Simulation summary

formula; space group; case; theory; lattice parameter c [Å]; density ρ [g/cm3]; ⟨dNN⟩ [Å]; shortest Sr nearest-neighbour distance [Å]; maximum first-shell Sr–neighbour separation r_max [Å]; strain along the (100) plane normal [%]; observed
SrAl4; I4/mmm; -0.8% biaxial strain parallel to (100); PBEsol; 11.11; 3.002; 2.768; 3.376; 3.570; 0.862; unstrained SrAl4 (I4/mmm): a = 4.489, c = 11.276 Å (single crystal, 293 K, single-crystal X-ray diffraction), density 2.948 g/cm³ (X-ray density)